r2SCAN+U run on strontium lanthanum tungsten oxide Sr2LaWO6 in C2/m finished: magnetization M = 0.00 Bohr magnetons per atom
r2SCAN run on TiNiRhCu in Pmmm finished: unscreened Drude plasma energy = 2.70 eV, lowest unscreened intraband plasma energy over electric-field directions = 2.42 eV, fraction of incident sunlight absorbed by an opaque specimen = 37 %, visible light transmission (VLT) through a 10 nm film = 7 %, bandwidth of hyperbolic dispersion = 0.00 eV, average interband contribution to Im(ε) in the 800–2500 nm range = 27
r2SCAN run on HfTiSbP in P-3m1 finished: total DOS at the Fermi energy calculated with SOC = 0.28 per eV per atom
r2SCAN run on cubic Laves phase Co2Hf finished: Curie point = 592 K, magnetic ordering temperature in the mean-field approximation = 891 K, Curie–Weiss temperature = 891 K, bandwidth of spin-wave excitations = 632 meV
r2SCAN run on ordered Ta2.5Nb2.5Si3 in Cm finished: Ta 5d PDOS at EF (states/eV/Ta atom) = 0.52, Nb 4d PDOS at EF (states/eV/Nb atom) = 0.65, Si 3p PDOS at EF (states/eV/Si atom) = 0.12
r2SCAN run on Au-Ga-Al compound AuGaAl in P4/nmm finished: bandwidth of hyperbolic dispersion = 0.00 eV, average interband contribution to Im(ε) in the 800–2500 nm range = 20
r2SCAN shifted to the HSE06 gap run on potassium gallium neptunium oxide KGaNpO5 in C2/c finished: n(0) = 1.96, electronic contribution to the dielectric constant = 3.83, index of refraction n for 589 nm light = 2.02, birefringence in the long-wavelength limit = 0.036, birefringence at a wavelength of 589 nm = 0.041, Abbe's number = 22
r2SCAN run on La-Y-Ni compound LaY2Ni in P4/mmm finished: La 5d orbital occupancy per atom = 2.5, band center ε_5d − EF of occupied La states = -0.88 eV, La 4f orbital occupancy per atom = 0.1, band center ε_4f − EF of occupied La states = -0.50 eV, Y 4d orbital occupancy per atom = 2.1, band center ε_4d − EF of occupied Y states = -1.63 eV
r2SCAN run on SrF4 in C2/m finished: elastic constant C44 = 21.1 GPa, elastic constant C55 = 38.5 GPa, elastic constant C66 = 36.6 GPa, elastic constant C15 = -50.5 GPa, elastic constant C25 = 4.5 GPa, elastic constant C35 = -15.3 GPa
r2SCAN run on sodium platinum germanide NaPt5Ge2 in Immm finished: unscreened Drude plasma energy = 4.40 eV, lowest unscreened intraband plasma energy over electric-field directions = 3.83 eV, first (lowest) plasmon energy = 15.32 eV, plasmonic figure of merit −ε′/ε″ at 633 nm = 0.10, fraction of incident sunlight absorbed by an opaque specimen = 41 %, visible light transmission (VLT) through a 10 nm film = 22 %
r2SCAN run on ordered NbNiGe0.5Si0.5 in Pmc2_1 finished: ΔHf = -0.64 eV/atom
r2SCAN run on La-Ni-Rh-Sn compound La3Ni2RhSn3 in P-62m finished: La 5d PDOS at EF (states/eV/La atom) = 0.39, La 4f PDOS at EF (states/eV/La atom) = 0.054, Ni 3d PDOS at EF (states/eV/Ni atom) = 0.29, Rh 4d PDOS at EF (states/eV/Rh atom) = 0.26, Sn 5s PDOS at EF (states/eV/Sn atom) = 0.012, Sn 5p PDOS at EF (states/eV/Sn atom) = 0.29
r2SCAN+rVV10 run on thallium silver plutonium chloride TlAgPu2Cl8 in P2/m finished: magnitude of the spin contribution to the plutonium magnetic moment in the presence of SOC = 4.52 μ_B
r2SCAN+U run on Rb2MnV2O6Cl2 in Iba2 finished: dNN(V–O) = 1.62 Å, dNN(Mn–O) = 2.05 Å, dNN(Mn–Cl) = 2.55 Å, dNN(Rb–O) = 2.92 Å
r2SCAN run on Pt3Au2 in R-3m finished: Pt 5d PDOS at EF (states/eV/Pt atom) = 1.42, Au 5d PDOS at EF (states/eV/Au atom) = 0.24
r2SCAN run on InNaO6Si2 pyroxene finished: shear modulus μ = 56.8 GPa, Young's modulus of elasticity = 145 GPa, Poisson's ratio (μ) = 0.28, density = 4.13 g/cc, incompressibility K = 107 GPa, universal elastic anisotropy index = 0.55; vs lab value: density = 4.13 g/cm³ (pyroxene, calculated from X-ray cell), bulk modulus = 109 GPa (single crystal, single-crystal X-ray diffraction in a diamond anvil cell to 7.83 GPa)